Calculated properties

Formula  Symmetry  Case  Functional  Result  experiment
cadmium vanadium oxide CdVO₃  Pnma  -  r2SCAN meta-GGA  shear modulus 34 GPa; Young's modulus 92 GPa  -
intermetallic Sc₂Mg₂Zr  I4/mmm  -  r2SCAN meta-GGA  energy of formation 0.02 eV per atom  -
Cu₂GeTeSe₂  Imm2  -  r2SCAN+rVV10  density 5.88 g/cm³; energy above competing phases 12 meV/atom; cohesive energy 3.59 eV/atom  -
MgNb2O6  P42/mnm  (201) surface  r2SCAN meta-GGA  surface energy 1.18 J/m²  -
barium manganese tantalum oxide Ba₂₄Mn₇TaO₄₀  I4̄m2  -  r2SCAN+U  density 5.94 g/cm³; energy above competing phases 65 meV/atom; states at Fermi level 0.16 per eV per atom  -
Zn2Sn2SbP3  C2  -  r2SCAN+rVV10  bulk modulus 68 GPa  -
cadmium tin bismuth arsenide CdSnBiAs  Cc  -  HSE06 hybrid DFT  calculated band gap 0.00 eV  -
titanium nitride Ti₄N  Cmmm  (2 0 1)-oriented surface  r2SCAN meta-GGA  surface energy 2.09 J/m²  -
intermetallic Ti₄CuAg  P4/mmm  neutral vacancy on the Cu sublattice  r2SCAN meta-GGA  change of the net moment by a vacancy 0.00 μB  -
indium titanium nitride InTi₃N₂  P6₃/mmc  -  r2SCAN meta-GGA  volume 12.7 Å³ per atom  -
AgCuHgGeTe₄  I4̄  As interstitial  the study of a defect (r2SCAN, against HSE06's band edges)  defect's formation energy in mid-gap, under the growth that favours it 1.73 eV; interstitial's formation energy in mid-gap, from its element 1.63 eV  -
KNa2BN2  I4/mmm  -  HSE06 hybrid DFT  calculated band gap 3.15 eV  -
SrLa2WO7  P21/c  -  r2SCAN meta-GGA  calculated band gap 3.48 eV  -
cerium rhodium boride CeRh₃B₂  P6/mmm  (112̄2)-oriented surface  r2SCAN meta-GGA  work function 3.61 eV  -
InSbSe  Pbam  temperature: 300, doping: 20  a constant relaxation time in r2SCAN with spin-orbit coupling  Seebeck coefficient with 10²⁰ electrons per cm³ at 300 K from the bands alone -44 μV/K; Seebeck coefficient with 10²⁰ holes per cm³ at 300 K from the bands alone 126 μV/K  -
intermetallic Ca₆PtAg₅ (0 1 0) surface  Cmmm  -  r2SCAN meta-GGA  surface energy 0.65 J/m²  -
intermetallic Y₂Cu₁₇  R3̄m  -  r2SCAN meta-GGA  energy of formation -0.12 eV per atom  -
intermetallic TiPdAl  P6₃/mmc  -  r2SCAN+rVV10  energy of formation -0.69 eV per atom  -
SnNb2O6  C2/c  -  r2SCAN+rVV10  volume 12.8 Å³ per atom  volume 12.87 Å³/atom (diffraction)
barium zirconium oxide Ba₄Zr₃O₁₀  I4/mmm  (0 0 1)-oriented surface  the study of adsorption in HSE06 (starting from r2SCAN's structures)  adsorption energy of F by HSE06 0.90 eV  -
magnesium cadmium zinc sulfide Mg₂CdZnS₄  Pmn2₁  -  r2SCAN meta-GGA  energy of formation -1.27 eV per atom  -
Pb2HfTiO6  I4mm  neutral Pb vacancy, Pb-rich  r2SCAN meta-GGA  defect formation energy 4.47 eV  -
intermetallic CaTiPd₆  P4/mmm  -  r2SCAN meta-GGA  bulk modulus 138 GPa  -
CaTi2Rh3  P4/mmm  -  r2SCAN meta-GGA  shear modulus 53 GPa; Young's modulus 141 GPa  -